DFT results

crystal, symmetry, system, method, remark, average volume per atom [Å³ per atom], experiment
Na12In2CuAgO8, No. 38, -, MACE-MPA-0 (machine-learned potential), -, 18.6, -
Sc2V2PtCu, No. 123, P = 12 GPa, PET-OMAD-S (machine-learned potential), doubtful: it relaxed to a cell whose proportions differ from the given one's by over 8%, 14.6, -
Pd2GeSi, No. 4, -, PBE, -, 15.9, -
Ga2SbAs, C2/m, -, PBEsol, -, 25.8, -
TaNb2Fe9, No. 186, -, PBE, -, 12.8, -
CoAgMgSb, No. 31, -, PBE, -, 17.5, -
PbSnS2, P4mm, -, rev-vdW-DF2, doubtful, 25.5, -
InGaAl2O6, No. 146, [0001] axis strained uniaxially by -2.4%, SevenNet-l3i5 (machine-learned potential), -, 9.9, -
In4Ga2P3Sb3, No. 156, -, PET-MAD-S 1.6 (machine-learned potential), -, 28.2, -
BiSb3SeTe5, No. 8, -1% biaxial strain parallel to (001), rev-vdW-DF2, doubtful: it relaxed to a cell whose proportions differ from the given one's by over 8%, 32.0, -
InGa2AlSb4, No. 25, -0.75% biaxial strain parallel to (100), SevenNet-0 (machine-learned potential), -, 31.5, -
NbWSi4, No. 38, -, PBEsol, -, 14.1, -
TiOS, No. 156, -, rev-vdW-DF2, -, 15.2, -
PbRuP2, No. 160, P = 4 GPa, PBEsol, -, 21.0, -
beta-gallium(II) selenide, No. 194, -0.75% biaxial strain parallel to (0001), PBE+D3(BJ), -, 24.4, unstrained GaSe (P63/mmc): volume 24.24 Å³/atom (diffraction)
NiAgCuAl, F-43m, -, PET-OMat-S (machine-learned potential), -, 13.6, -
Ga2TeSe, No. 186, -, vdW-DF-C09, -, 27.7, -
PbSi, No. 119, -, rSCAN, -, 24.2, -
molybdenum(IV) telluride (MoTe2), No. 11, +3% biaxial strain parallel to (001), PBE+D3(BJ), -, 25.1, unstrained MoTe2 (P63/mmc): volume 24.96 Å³/atom (diffraction)
kesterite Ag2ZnSiSe4, -, [100] axis strained uniaxially by +2%, PBE, -, 25.0, -
Zr2Si3Ge5, No. 160, -, PET-MAD-S 1.6 (machine-learned potential), -, 24.0, -
Li2TaVO6, R-3, -, revTPSS, -, 10.0, -
GaSc3O6, No. 146, +1% biaxial strain parallel to (0001), optB88-vdW, -, 11.5, -
HfSi2N4, No. 160, -, LDA, -, 9.9, -
NaHZnP2O7, No. 2, [100] axis strained uniaxially by -3%, PBE, -, 11.3, unstrained NaHZnP2O7 (P-1): volume 10.75 Å³/atom (diffraction)
Li4H3O3Cl, No. 11, -, PW91, -, 11.5, -
ZrSi5N8, F-43m, -, PET-OMAD-S (machine-learned potential), -, 9.2, -
TaNb2N3, No. 38, [100] axis strained uniaxially by +0.75%, PET-MAD-S 1.6 (machine-learned potential), -, 10.9, -
Mg3Au, P63/mmc, -1.6% biaxial strain in the (0001) plane, PBEsol, -, 19.4, unstrained Mg3Au (P63/mmc): volume 19.72 Å³/atom (diffraction)
MnCo2, No. 164, -, PET-OMAD-S (machine-learned potential), -, 10.0, -
TaNbV4, F-43m, -, SevenNet-0 (machine-learned potential), -, 15.1, -
CsRbSc2Se4, No. 12, [001] axis strained uniaxially by -0.5%, SevenNet-0 (machine-learned potential), -, 29.2, -